At the vdW-DF-cx level, Au(W) in WO3 (P-421m) (1 in 8) (remark: doubtful) shows a net spin moment of the cell of 0.000 μB and a largest spin moment on one atom of 0.000 μB.

At the DFT-r2SCAN level, FrTl2Cl3 (I4/mmm) shows a calculated band gap of 3.56 eV.

According to DFT-r2SCAN, AlRbPH (P63mc) has a calculated widest gap near the Fermi level of 2.537 eV and a calculated gap between filled and empty levels of 2.537 eV.

At the DFT-PBEsol level, In(Sn) in SnCoRhTi (F-43m) (1 in 8) (remark: not the ground state) shows a density of states within about 0.4 eV of the Fermi level of 0.706 states/eV per atom, a spin polarisation near the Fermi level of -7.69 %, a net spin moment of the cell of 13.9 μB and a largest spin moment on one atom of 1.265 μB.

According to r2SCAN+SOC, a (11-20)-oriented PdScSi surface (P-6m2) (10.6 Å film) (remark: doubtful: the cells may differ in a second way, such as a distortion that only some of them made, so their differences needn't come from the stated change) has a density of states within about 0.2 eV of the Fermi level of 0.430 states/eV per atom.

At the r2SCANh level, Ag(Cu) in CuSiO3 (Pmma) (1 in 8) (remark: not the ground state; doubtful) shows a calculated widest gap near the Fermi level of 2.122 eV, a calculated gap between filled and empty levels of 2.122 eV, a net spin moment of the cell of 4 μB and a largest spin moment on one atom of 0.737 μB. Experimentally, undoped CuSiO3 (dehydrated dioptase, R-3) has a band gap of 3.52 eV (powder, 300 K, UV-VIS reflectance).

According to DFT-PBEsol, stannite-type HgCu2GeTe4 has a shear modulus (Hill average) of 21.20 GPa, a Young's modulus (Hill average) of 56.24 GPa, an elastic constant C11 of 72.75 GPa, an elastic constant C12 of 45.18 GPa, an elastic constant C13 of 45.18 GPa and an elastic constant C33 of 69.24 GPa.

At the DFT-HSE06 level, a (010)-oriented Ba2CN2Br2 surface (C2/m) (4.6 Å film) shows a mean distance to the nearest neighbour of 2.184 Å, a distance between the film's outermost nuclei of 3.005 Å and a shortest distance between two atoms of 1.226 Å.